Simulation summary

compound & symmetry & system & theory & remark & result & expt. \\
\hline
SrZn2O3 & Immm & - & r2SCAN meta-GGA & - & formation energy from the elements -2.06 eV/atom & - \\
Cu₅Si₃Y & Cmcm & - & r2SCAN meta-GGA & - & density 6.22 g/cm^3; energy above the convex hull of competing phases 95 meV atom⁻¹; cohesive energy 4.47 eV/atom; DOS at E_F 0.37 per eV per atom & - \\
Cu₂Zn & P3̄m1 & (011̄1) slab & r²SCAN+rVV10 & - & work function φ 4.86 eV & - \\
Ca₂RuSi₂ & C2/m & - & r2SCAN meta-GGA & - & atomic volume 20.8 A^3/atom & - \\
Bi₂Se₅Sr₂ & P3̄m1 & As at an interstitial site (Asᵢ) & r²SCAN+rVV10, against HSE06's band edges & - & defect donor level below the conduction band edge 0.25 eV; E_A − E_V 0.99 eV; deepest defect energy level (above the VBM or below the CBM, whichever is closer) 0.48 eV & - \\
Ba₂O₅W & Pnma & - & r²SCAN+rVV10 & - & formation energy from the elements -3.01 eV/atom & - \\
BeGeN₂ & C222 & - & an optimally tuned hybrid with spin-orbit coupling & - & theoretical band gap E_g 4.97 eV & BeGeN2 (Pmc21): band gap = 4.9 eV (powder, diffuse reflectance) \\
Heusler InPd₂Ti & - & neutral missing Pd atom (V_Pd) & r²SCAN with the RPA's correction & - & RPA-corrected palladium vacancy formation energy 1.74 eV & - \\
AlGaS₃ & Cc & gap: HSE06, wavelength: 589, thickness: 500 & an independent-particle absorption spectrum (r²SCAN, shifted to HSE06's gap) & - & theoretical absorption onset relative to the band gap 0.11 eV; refractive index n (λ = 589 nm) 2.32; refractive-index anisotropy at 589 nm 0.026 & - \\
Co₂Ga₃Ti₃ & P6̄2m & (101̄0) slab & RPBE & - & DFT-RPBE adsorption energy E_ads of H -0.75 eV; RPBE adsorption energy of OH -1.549 eV; RPBE adsorption energy difference ΔE_H − ΔE_OH 0.80 eV & - \\
ThCr2Si2-type Co₂Si₂Sr & I4/mmm & (105) slab, treated as non-magnetic & r2SCAN meta-GGA & - & work function φ 2.93 eV & - \\
RuIr2 & Immm & (013) surface & r2SCAN meta-GGA & - & surface formation energy 2.63 J/m² & - \\
GaTa₂ & I4/mcm & (111) slab & r2SCAN meta-GGA & - & surface formation energy 2.60 J/m² & - \\
CrGaNiO₄ & P4₁22 & - & r²SCAN+U & - & G-modulus 90 GPa; elastic modulus (E) 236 GPa & - \\
Y16PdAl15O48 & P-1 & - & harmonic phonons (r²SCAN, with PBEsol+U's Born charges) & - & r2SCAN frequency of the lowest optical mode at Γ (negative values denote imaginary frequencies) 97 cm^-1; highest zone-centre mode frequency from r²SCAN, neglecting LO–TO splitting 755 cm^-1; lowest phonon frequency at cell-doubling wave vectors from r2SCAN (negative values denote imaginary modes) 79 cm^-1; max. imag. phonon freq. (r2SCAN, listed as negative, 0 if none) 0 cm^-1; highest phonon frequency calculated with r2SCAN 755 cm^-1; average phonon frequency ⟨ω⟩ calculated with r2SCAN 398 cm^-1 & - \\
RbNb3O8 & P21/m & - & DD-r²SCANH with spin-orbit coupling & - & theoretical band gap E_g 6.22 eV & - \\
AcNbO₄ & I4₁/a & (001) slab & HSE06, as a correction to r²SCAN & - & electron affinity χ calculated with HSE06 1.81 eV; HSE06 ionisation potential (IP) 7.86 eV & - \\
C₁₈Ga₁₇Nb₃₆Pd & P6̄m2 & - & r2SCAN meta-GGA & - & formation energy from the elements -0.60 eV/atom & - \\
Cu2CdGeTe3Se & Cm & Cr on Cu's site & r²SCAN+rVV10, against HSE06's band edges & - & defect donor level below the conduction band edge 0.31 eV; deepest defect energy level (above the VBM or below the CBM, whichever is closer) 0.31 eV; defect-related photoluminescence (PL) peak energy 0.28 eV; classical capture barrier 0.33 eV & - \\
Sb₂SrZn₂ & P3̄m1 & - & derived from r²SCAN, and from the RPA on the lowest face (on RPBE's orbitals, with r²SCAN's relaxation) & - & shear modulus–atomic spacing product normalised to the RPA surface energy γ_RPA 15.1 & - \\
La2Rh2In & C2/c & compare: mixture & DFT-LDA & - & volume V calculated within the local density approximation (LDA) 22.11 A^3/atom; LDA-calculated formation enthalpy ΔH_f at 0 K -0.702 eV/atom & - \\
Mn₂Si & Pnma & - & r2SCAN meta-GGA & - & net magnetization 1.82 μ_B/atom & - \\
CeN₂Sr & R3̄m & - & r²SCAN+rVV10 & - & G-modulus 66 GPa; elastic modulus (E) 169 GPa & - \\
Mg7GaV8O16 & P-1 & - & HSE06 hybrid DFT & - & net magnetization 0.03 μ_B/atom & - \\
Gd₃LaO₃₆Ta₁₂ & Cm & (100) slab & r2SCAN meta-GGA & - & surface formation energy 1.19 J/m² & - \\
As₂Ge & Pbam & - & HSE06 hybrid DFT & - & theoretical minimum vertical gap between the valence and conduction bands 1.36 eV; theoretical fundamental gap including spin–orbit effects 1.29 eV & band gap = 1.06 eV \\
As₂Ga₂Sr & P2/m & - & r2SCAN meta-GGA & - & formation energy from the elements -0.79 eV/atom & - \\
ilmenite-type MnGeO3 & R-3 & neutral O vacancy & r2SCAN meta-GGA & - & vacancy-induced change in total magnetic moment 0.00 μ_B & - \\
Ba₂BiDyO₆ & Fm3̄m & - & r2SCAN meta-GGA & 4f moments left out & net magnetization 0.00 μ_B/atom & - \\
ilmenite-type CdO₃Ti & - & - & r²SCAN+rVV10 & - & hydrogenic donor binding energy 146.4 meV; hydrogenic donor radius 2.59 angstrom; total (electronic + ionic) dielectric constant ε_0 for screening of a point charge 19.6 & - \\
Be₂CuRh & P4/mmm & - & r2SCAN meta-GGA & - & compression modulus 192 GPa & - \\
AsCeO & I4/mmm & (101) slab & r2SCAN meta-GGA & on (101), N next to Ce, H to As and Ce & NH₃ dissociation barrier relative to the adsorbed molecule at the r2SCAN level 1.43 eV; r2SCAN activation energy for NH₃ dissociation from the gas phase 0.58 eV; DFT-r2SCAN transition-state energy for bond cleavage in NH₃ 0.577 eV & - \\